Simulation summary

* 2H-silicon carbide in P6₃mc: DFT-PBE density 3.17 g/cm³, decomposition energy (negative if stable) -200 meV atom⁻¹, atomization energy per atom 6.41 eV atom⁻¹; vs expt.: density 3.2 g/cm³ (2H wurtzite, single crystal, X-ray density, X-ray diffraction); SiC (phase not stated): cohesive energy 6.394 eV per atom
* monoclinic CdGe₂O₅ in C2/c: DFT (r2SCAN) density 6.20 g/cm³, decomposition energy (negative if stable) 5 meV atom⁻¹, atomization energy per atom 4.58 eV atom⁻¹
* Li3Cu5Hf2S8 in I-4m2: DFT-PBE V/N 20.2 Å3/atom
* γ-GeSe₄Sr₂: HSEsol calculated energy band gap 2.70 eV; vs expt.: band gap 2.0 eV (optical)
* chalcopyrite magnesium silicon phosphide in I4̄2d: LAK formation energy per atom -0.54 eV atom⁻¹
* AuCd in P-31m: DFT (r2SCAN) density 12.94 g/cm³, decomposition energy (negative if stable) 38 meV atom⁻¹, atomization energy per atom 2.42 eV atom⁻¹, electronic DOS g(EF) 0.34 per eV per atom; vs expt.: AuCd (trigonal, P31m): density 14.02 g/cm³ (298 K, X-ray density, X-ray diffraction)
* Ag3Al in Pm-3m, (221) surface: DFT (r2SCAN) surface energy γ 1.05 J/m^2
* monoclinic Cl₄CrV in C2/c: r²SCAN+U+rVV10 formation energy per atom -1.43 eV atom⁻¹
* trigonal AgHoSe₂ in P3m1, permittivity: PBEsol: an optimally tuned hybrid with PBEsol's permittivity (remark: 4f levels left out) calculated energy band gap 3.03 eV
* Nb4Ru2C in P4/mmm: r²SCAN+rVV10 formation energy per atom -0.33 eV atom⁻¹
* LiAgPb2F6 in P21/c: hybrid DFT (HSE06) calculated energy band gap 4.98 eV
* KMnFeF7 in C2/c: r²SCAN+U V/N 14.9 Å3/atom
* tetragonal potassium ozonide in I4/mcm: r²SCAN, with faces that PET-OMat relaxed and DFT didn't nanoparticle formation energy at a size of 5 nm, from slabs relaxed only with a machine-learned interatomic potential -0.650 eV atom⁻¹
* Hg2SiO4 in I-42d: hybrid DFT (HSE06) net spin moment 0.00 μ_B/atom
* RbFeCl4 in I-42m: r²SCAN+U density 2.31 g/cm³, decomposition energy (negative if stable) -54 meV atom⁻¹
* trigonal Cl₆CoNi₂ in P3̄1m: DFT-PBE maximum on-site magnetic moment 2.51 μ_B, magnetisation μ0M 0.00 T, energy gain of the FM state over the most stable alternative spin configuration 0.0 meV per magnetic atom
* orthorhombic I₅NbScSe₂ in F222: r²SCAN+D4 formation energy per atom -0.99 eV atom⁻¹
* monoclinic Ba₂SbTe₄Tl in C2/m: r²SCAN+rVV10 net spin moment 0.00 μ_B/atom
* Li2AgP in P63/mmc: hybrid DFT (HSE06) formation energy per atom -0.55 eV atom⁻¹
* quadruple perovskite Cu₃Mn₄O₁₂Th: DFT (r2SCAN) formation energy per atom -2.00 eV atom⁻¹
* cubic AuInY in F4̄3m: DFT (r2SCAN) net spin moment 0.00 μ_B/atom
* CuScZrSe4 in Imma: DFT-PBE formation energy per atom -1.22 eV atom⁻¹
* cubic La₃Li₃Sb₄ in I4̄3d: r²SCAN+rVV10 V/N 25.1 Å3/atom
* tetragonal B₂BeS₄ in I4̄: HSE06, on the structure from r²SCAN high-frequency dielectric constant (HSE06) 5.83